Computed values

In₂GaAs₃ (space group P3m1, no. 156), (11-20) facet, 8.4 Å film; r2SCAN; CBM depth below vacuum: 3.86 eV
tetragonal zirconia, (100) facet, 7.2 Å film; r2SCAN; CBM depth below vacuum: 2.19 eV; vs measured: ZrO2 (phase not stated): electron affinity = 2.4 eV
monoclinic hafnium oxide, (001) facet, 10.5 Å film; HSE06@PBE; CBM depth below vacuum: 2.38 eV; vs measured: HfO2 (phase not stated): electron affinity = 2.7 eV
CdHgSSe (space group R3m), (11-20) surface, 6.5 Å film; HSE06; CBM depth below vacuum: 4.19 eV
CrMn2O6, sheet; PBE; CBM depth below vacuum: 7.19 eV
AlGa2B3N6 (space group Cm), (010) surface, 8.6 Å film; PBEsol (remark: doubtful: the cells may differ in a second way, such as a distortion that only some of them made, so their differences needn't come from the stated change); CBM depth below vacuum: 3.18 eV
thortveitite-type indium germanate (space group C2/m, no. 12), (110) facet, 15.7 Å film; PBE; CBM depth below vacuum: 5.62 eV
GeSb₂SeTe₃, ultrathin sheet; PBEsol (remark: doubtful); CBM depth below vacuum: 4.78 eV
Sr2HfSiO6 (space group Fm-3m), (110) surface, 5.5 Å film; r2SCAN; CBM depth below vacuum: 2.84 eV
brucite-type H₂NiO₂, ultrathin sheet, 2 layers; HSE03; CBM depth below vacuum: 1.16 eV
CsKSnCl₆ (space group F-43m, no. 216), (110) facet, 14.9 Å film; WC; CBM depth below vacuum: 4.66 eV
titanium dioxide-II, (010) facet, 11.2 Å film; HSE06; CBM depth below vacuum: 3.96 eV; vs measured: TiO2 (phase not stated): electron affinity = 3.9 eV
GePtS₂Se₂, ultrathin sheet; PBE; CBM depth below vacuum: 4.59 eV
ordered Sc₀.₈In₀.₂N (space group I4/mmm, no. 139), (110) facet, 9.1 Å film; r²SCAN+D3(BJ)-ATM; CBM depth below vacuum: 2.70 eV
ordered Si₂.₅Ge₁.₅C (space group Cm, no. 8), (010) facet, 7.1 Å film; r2SCAN; CBM depth below vacuum: 4.75 eV
MgSn₃O₄ (space group I4mm, no. 107), ultrathin sheet, 1 layer; HSE06@PBE (remark: doubtful); CBM depth below vacuum: 1.74 eV
Pb2SeTe (space group P4mm), (110) surface, 6.3 Å film; PBEsol; CBM depth below vacuum: 3.58 eV
zirconium germanate (space group I-4m2, no. 119), (100) facet, 3.9 Å film; PBEsol; CBM depth below vacuum: 4.65 eV
1T-hafnium diselenide, ultrathin sheet, 3 layers; LDA; CBM depth below vacuum: 5.35 eV
tin disulfide (space group Fd-3m, no. 227), (001) facet, 10.5 Å film; PBE; CBM depth below vacuum: 5.11 eV; vs measured: SnS2 (2H polytype, hexagonal layered, P-3m1): electron affinity = 4.16 eV (single crystal, (001) face, 300 K, IPES and XPS secondary electron cut-off)
Ge2SSe (space group Pmc21), sheet, 3 layers; LDA (remark: doubtful); CBM depth below vacuum: 4.06 eV
In₃Al₂As₂Sb₃ (space group Imm2, no. 44), (100) facet, 8.9 Å film; PBE; CBM depth below vacuum: 3.96 eV
ordered InSe₀.₅S₀.₅ (space group P-3m1, no. 164), ultrathin sheet, 1 layer; PBE+D3(BJ) (remark: doubtful); CBM depth below vacuum: 4.36 eV
GeYSbTe₄, ultrathin sheet; PBE (remark: doubtful); CBM depth below vacuum: 5.26 eV
Ga₃P₃H₂ (space group R3m, no. 160), ultrathin sheet, 1 layer; HSE06 (remark: doubtful); CBM depth below vacuum: 1.78 eV
skippenite (Bi₂Se₂Te) (space group R-3m, no. 166), ultrathin sheet, 3 layers; LDA; CBM depth below vacuum: 4.89 eV
titanium ditelluride (space group R3m, no. 160), ultrathin sheet, 1 layer; LDA; CBM depth below vacuum: 5.38 eV
aluminum nitride, (10-10) surface slab, about 8 Å thick, with Sc for the outermost Al; PBEsol; CBM depth below vacuum: 1.93 eV
HInO2 (space group Pmn21), (100) surface, 9.9 Å film; revPBE; CBM depth below vacuum: 4.47 eV
germanium monosulfide, ultrathin sheet; SCAN; CBM depth below vacuum: 3.33 eV
lithium gallium telluride (space group R3m, no. 160), (11-20) facet, 6.5 Å film; PBEsol; CBM depth below vacuum: 4.38 eV
Hf₂TiSnS₈ (space group P2/m, no. 10), ultrathin sheet, 2 layers; LDA; CBM depth below vacuum: 6.23 eV